Simulation summary

FeNi in Pm-3m, No. 221 / GGA-PBEsol / atomic volume 11.2 Å³/atom; vs experiment: FeNi (P4/mmm): volume = 11.49 Å³/atom (diffraction)
In₅P₃As₂ in R3m, No. 160 / GGA-PBEsol / atomic volume 26.4 Å³/atom
BaSr2Cr2O6 in I4/mmm / PBE+U / atomic volume 14.9 Å³/atom
SnZnTe₂ in P4mm, No. 99 / rev-vdW-DF2 / atomic volume 30.7 Å³/atom
Ta₃VS₁₀ in Pmm2, No. 25, at a pressure of 2 GPa / GGA-PBE / atomic volume 21.6 Å³/atom
CdHg₂Te₃ in C2, No. 5, [100] axis strained uniaxially by -1.5% / GGA-PBE / atomic volume 34.3 Å³/atom
Ga₃AlAs₄ in Cm, No. 8 / MACE-MPA-0 (machine-learned potential) / atomic volume 23.6 Å³/atom
PbSnNCl in R3m / PBE+D3(BJ) / atomic volume 22.0 Å³/atom
rhombohedral Al₄C₃ in R-3m, No. 166 / PBE+D3(BJ) / atomic volume 11.5 Å³/atom; vs experiment: volume = 11.42 Å³/atom (diffraction)
CdTe in P6₃/mmc, No. 194 / DFT-LDA / atomic volume 31.9 Å³/atom; vs experiment: CdTe (F-43m): volume = 34.01 Å³/atom (diffraction)
In₈N₅P₃ in P3m1, No. 156, ε_biax = +3% in the (0001) plane / PET-OMat-S+D3(BJ) (machine-learned potential) / atomic volume 19.7 Å³/atom
15R-ZnS in R3m, started as R3m (form 2) / PET-OMAD-S (machine-learned potential) / atomic volume 19.2 Å³/atom; vs experiment: volume = 19.85 Å³/atom (15-layer polytype, diffraction)
IrPdSi₂ in Pmn2₁, No. 31 / GGA-PBE / atomic volume 14.7 Å³/atom
GeSi3C3Sn in C2 / GGA-PBEsol / atomic volume 13.8 Å³/atom
WSb in P63/mmc / revTPSS / atomic volume 21.1 Å³/atom
Ge₂SiN₄ in Cc, No. 9 / GGA-PBEsol / atomic volume 10.7 Å³/atom
InAl₂Sb₂As in P3m1, No. 156 / revPBE+D3(BJ) / atomic volume 28.3 Å³/atom
Ni₃Al₄ in C2/m, No. 12, [001] axis strained uniaxially by +0.5% / DFT-LDA / atomic volume 13.5 Å³/atom
RuIr3O8 in R-3, +1% biaxial strain in the (11-20) plane / GGA-PBE / atomic volume 10.0 Å³/atom
TiPtS₂Se₂ in P-3m1, No. 164 / GFN1-xTB (tight binding) (remark: doubtful: it relaxed to a cell whose proportions differ from the given one's by over 8%) / atomic volume 17.8 Å³/atom
TlSbS3 in Pnma / r²SCAN / atomic volume 24.9 Å³/atom
WTaSi₄ in Cmme, No. 67 / r²SCAN / atomic volume 14.0 Å³/atom
ferroelectric LiNbO₃, [1-100] axis strained uniaxially by +0.5% / GGA-PBE / atomic volume 10.9 Å³/atom; vs experiment: unstrained LiNbO3 (R3c): volume = 10.62 Å³/atom (293 K, diffraction)
orthorhombic tridymite (SiO₂) in C222₁, No. 20, [100] axis strained uniaxially by +0.75% / PET-MAD-S 1.6 (machine-learned potential) / atomic volume 15.0 Å³/atom; vs experiment: unstrained SiO2 (C2221): volume = 15.08 Å³/atom (diffraction)